Calculations on Mo2 Nb1 Ta1 [P4/mmm] with PET-OMAD-S (machine-learned potential) yield a lowest optical phonon at the zone centre (negative if imaginary) of 110.6 cm⁻¹.

Calculations on Al3 P1 Sb2 [P3m1] with DFT (PBE) yield a calculated band gap of 0.27 eV.

Calculations on C1 N1 Nb2 Zr2 [P4mm] with PET-MAD-S 1.6 (machine-learned potential) yield a volume of 15.2 Å³ per atom.

Calculations on CdAs2O6 [P-31m] with DFT (PBEsol) yield a calculated smallest direct gap of 2.310 eV.

Calculations on As1 Si1 W1 [P4/nmm] with r2SCAN meta-GGA yield a volume of 15.4 Å³ per atom.

Calculations on rock-salt LaSe [Fm-3m] with rSCAN yield a density of states within about 0.4 eV of the Fermi level of 0.565 states/eV per atom.

Measurements on Si0.5Ge0.5 (diamond-type random alloy, Fd-3m) find a highest zone-centre phonon of 490 cm⁻¹ (film, 300 K, Raman scattering). Calculations on zinc-blende SiGe (under biaxial strain of -1.6% in the (001) plane) with GFN1-xTB (tight binding) (remark: without LO-TO splitting) yield a highest zone-center phonon of 344 cm⁻¹.

With r2SCAN meta-GGA, we obtain for Mg1 Se4 Zn3 [I-42m] an electron effective mass of 0.15 electron masses.

Calculations on As1 Mg1 Ni1 [F-43m] with r2SCAN meta-GGA yield a density of states within about 0.2 eV of the Fermi level of 0.512 states/eV per atom and a mean Fermi velocity of 5.882 10⁵ m/s.

Calculations on Pb2 S2 Se1 Sn1 [P-3m1] with DFT-LDA yield a volume of 25.1 Å³ per atom.

In the lab, LiNi2Sn (Fm-3m) shows a volume of 13.25 Å³/atom (diffraction). With r2SCAN meta-GGA, we obtain for LiNi2Sn [Fm-3m] a volume of 13.1 Å³ per atom.

In experiments on Si (Fd-3m) at ambient pressure, the shear modulus is 66.7 GPa (298 K, Voigt-Reuss-Hill average), the C12 is 63 GPa (single crystal) and the Poisson's ratio is 0.23 (polycrystal). In experiments on Si (cubic, Fd-3m) at ambient pressure, the C44 is 80 GPa (single crystal, 298 K, adiabatic). In experiments on Si (diamond cubic, Fd-3m) at ambient pressure, the Young's modulus is 179 GPa (298 K). In experiments on Si (diamond, Fd-3m) at ambient pressure, the C11 is 166 GPa (ultrasonic wave propagation). Calculations on diamond cubic Si [Fd-3m] (at 8 GPa) with PET-OMAD-S (machine-learned potential) yield a shear modulus (Hill average) of 50.53 GPa, a Young's modulus (Hill average) of 133.0 GPa, an elastic constant C11 of 168.5 GPa, an elastic constant C12 of 96.86 GPa, an elastic constant C44 of 63.65 GPa and a Poisson's ratio (Hill average) of 0.316.

Calculations on Al1 Cu1 Ni1 [P3m1] with DFT (PBEsol) yield an elastic constant C13 of 97.01 GPa, an elastic constant C33 of 306.4 GPa, an elastic constant C44 of 58.93 GPa, a Drude plasma energy (mean over directions) of 5.897 eV, a Drude plasma energy (in the basal plane) of 5.350 eV and a Drude plasma energy (along c) of 6.862 eV.

With DFT (PBEsol), we obtain for Al2 As1 Ga1 P2 [P3m1] a formation energy of -0.46 eV per atom.

With DFT (PBEsol), we obtain for Sc2GaN3 [I4/mmm] (remark: without LO-TO splitting) a highest zone-center phonon of 647 cm⁻¹.

Calculations on Al1 N4 Sc3 [Pm-3m] with DFT-LDA yield a calculated band gap of 0.18 eV.